| Compound | Space group | System | Functional | Remark | Volume per atom [Å³/atom] | lab value |
|---|---|---|---|---|---|---|
| boron antimonide (BSb) | No. 136 | - | HSE06 hybrid DFT | - | 18.9 | - |
| bismuth orthoniobate (BiNbO<sub>4</sub>) | No. 36 | +1.5% equibiaxial strain in (001) | r2SCAN meta-GGA | - | 14.2 | unstrained BiNbO4 (P-1): volume 13.55 Å³/atom (diffraction) |
| Ag3PSe4 | Pmn21 | +1.6% biaxial strain in the (100) plane | DFT (PBEsol) | - | 23.7 | - |
| PtRh<sub>5</sub>Fe<sub>2</sub> | No. 139 | +1.5% equibiaxial strain in (001) | PET-OMat-S (machine-learned potential) | - | 14.0 | - |
| SnMg<sub>3</sub>F<sub>2</sub> | No. 63 | at 1 GPa | PET-OMat-S (machine-learned potential) | - | 17.1 | - |
| W2AlC | P63/mmc | - | r2SCAN meta-GGA | - | 13.2 | - |
| GaAlCu<sub>3</sub>NiHf<sub>2</sub> | No. 156 | at 7.5 GPa | r2SCAN meta-GGA | - | 14.0 | - |
| Zr<sub>27</sub>O<sub>49</sub> | No. 156 | +1.6% equibiaxial strain in (11-20) | MACE-MPA-0 (machine-learned potential) | - | 12.2 | - |
| monochlorogermane (GeH<sub>3</sub>Cl) | No. 36 | at 4 GPa | r²SCAN+D3(BJ) | - | 12.7 | - |
| InRuF<sub>6</sub> | No. 166 | - | DFT-LDA | not the ground state; doubtful | 11.9 | - |
| yttrium oxide iodide (YOI) | No. 166 | -1.2% equibiaxial strain in (0001) | SevenNet-l3i5+D3(BJ) (machine-learned potential) | - | 22.7 | - |
| Zr<sub>2</sub>Si<sub>2</sub>CGe<sub>3</sub> | No. 35 | - | SOGGA | - | 18.1 | - |
| MgCu4Sn-type Ni<sub>4</sub>YMg | - | +2% [110] uniaxial strain | DFT (PBEsol) | - | 13.8 | - |
| RbAsCl<sub>4</sub> | No. 5 | - | DFT (PBEsol) | - | 31.9 | - |
| ordered Cd<sub>0.625</sub>Hg<sub>0.375</sub>S | No. 156 | P3m1-ordered, unlike-pair fraction 12% | DFT (PBEsol) | - | 25.0 | - |
| Na<sub>4</sub>TlCl<sub>5</sub> | No. 71 | - | PET-OMAD-S+D3(BJ) (machine-learned potential) | - | 23.1 | - |